## ScPb2NbO6 [Amm2]
DFT (PBEsol) results
computed min. direct gap: 2.756 eV
experiment: ScPb2NbO6 (alloy, Pm-3m): band gap = 3.2 eV (optical absorption edge)

## Mg4SSeTe2 [#6], 1.5 GPa
DFT (PBE) results
computed min. direct gap: 1.978 eV

## cubic SbRb3 [#225]
PBE+D3(BJ) results
computed min. direct gap: 0.786 eV
experiment: band gap = 1.0 eV (cubic, Li3Bi type, p-type)

## KThCuS3 (potassium thorium copper sulfide) [#63]
HSE06 hybrid DFT results
computed min. direct gap: 3.037 eV
experiment: band gap = 2.95 eV (optical measurement)

## zinc-blende SiGe [F-43m]
GW (G0W0 from PBE) results
computed min. direct gap: 2.471 eV

## SnSi3C4 [#215], uniaxial ε_[111] = +1%, ε⊥ = 0
DFT (PBEsol) results
computed min. direct gap: 1.714 eV

## zinc-blende silicon carbide, biaxial ε∥ = -1%, (111) plane
GW (G0W0 from LDA) results
computed min. direct gap: 5.643 eV
experiment: unstrained SiC (3C, F-43m): smallest direct gap = 6.0 eV (298 K)

## Ge2SiP3, 2D sheet, biaxial strain ε∥ = +3%
HSE06@PBE results
computed min. direct gap: 2.156 eV

## cubic boron phosphide, biaxial ε∥ = -3%, (111) plane
PBE0 results
computed min. direct gap: 4.490 eV
experiment: BP (F-43m): smallest direct gap = 4.25 eV (film, photo- and electroreflectance)

## In4S5Se [C2], +0.5% uniaxial strain along [100]
PW91 results
computed min. direct gap: 0.477 eV

## Sn5Ge3O8 [Cm], at 1 GPa
HSE06@PBE results
computed min. direct gap: 2.541 eV

## K2NaGaAs2 (potassium sodium gallium arsenide) [#72]
HSE06@PBE results
computed min. direct gap: 1.410 eV

## alpha-quartz silica, biaxial ε∥ = -0.5%, (0001) plane
HSE06@PBE results
computed min. direct gap: 7.856 eV
experiment: unstrained SiO2 (P42/mnm): optical gap = 8.75 eV (single crystal, 290 K, optical absorption threshold)

## YAl4GaN6 (yttrium aluminum gallium nitride) [#156]
GW (G0W0 from PBE) results
computed min. direct gap: 3.649 eV

## Sr2HfPbO6 [Fm-3m], at 5 GPa
GW (G0W0 from PBEsol) results
computed min. direct gap: 4.220 eV

## GeSi7 [#121], biaxial ε∥ = -1.5%, (001) plane
GFN1-xTB (tight binding) results
computed min. direct gap: 0.543 eV

## Zn3SSeTe [#156], biaxial ε∥ = -0.75%, (0001) plane
GW (G0W0 from PBE) results
computed min. direct gap: 0.814 eV

## GaAlN2 (gallium aluminum nitride) [#160]
HSE06@PBE results
computed min. direct gap: 4.027 eV

## ZrO2 [C2/m]
HSE06@PBE results
computed min. direct gap: 6.628 eV
experiment: ZrO2 (monoclinic, P21/c): smallest direct gap = 5.3 eV (electron energy loss spectroscopy)

## LiAg3H4F8 [#166], 6 GPa
DFT-LDA results
computed min. direct gap: 1.531 eV

## Cs2ClBr [P4/mmm], on the lattice of Tl2ClBr
WC results
computed min. direct gap: 4.594 eV

## Sn3GeO8 [#12], biaxial ε∥ = +3%, (001) plane
HSE06@PBE results
computed min. direct gap: 2.262 eV

## In2AlN3 (indium aluminum nitride) [#164]
HSE06@PBE results
computed min. direct gap: 1.922 eV

## ZnCdSnO3 [P4mm]
HSEsol results
computed min. direct gap: 1.433 eV

## hafnium diselenide [#137]
HSE06 hybrid DFT results
computed min. direct gap: 0.920 eV
experiment: HfSe2 (1T, P-3m1): smallest direct gap = 2.02 eV (reflectivity)

## orthorhombic SiS2 [Ibam]
PBE0 results
computed min. direct gap: 4.934 eV

## B-tantalum pentoxide, 4 GPa
r2SCAN+rVV10 results
computed min. direct gap: 3.904 eV
experiment: Ta2O5 (Amm2) at ambient pressure: band gap = 4.0 eV (powder, diffuse reflectance)

## GeBi2Se2Te2 [Imm2]
DFT-LDA results
remark: doubtful: the gap is so narrow that the bands may be crossed or inverted
computed min. direct gap: 0.171 eV

## Ge5Si3 [#156], +0.5% strain applied along the [11-20] axis
HSE06 hybrid DFT results
computed min. direct gap: 0.828 eV

## BaSrHfTiO6 [#47], -0.75% strain applied along the [001] axis
DFT (PBEsol) results
computed min. direct gap: 2.341 eV

## SnGe2O6 [C2]
GW (G0W0 from PBE) results
computed min. direct gap: 4.743 eV

## h-boron nitride
B3LYP results
computed min. direct gap: 5.260 eV
experiment: BN (hexagonal (h-BN), P63/mmc): smallest direct gap = 6.4 eV (film, 300 K, photocurrent spectroscopy)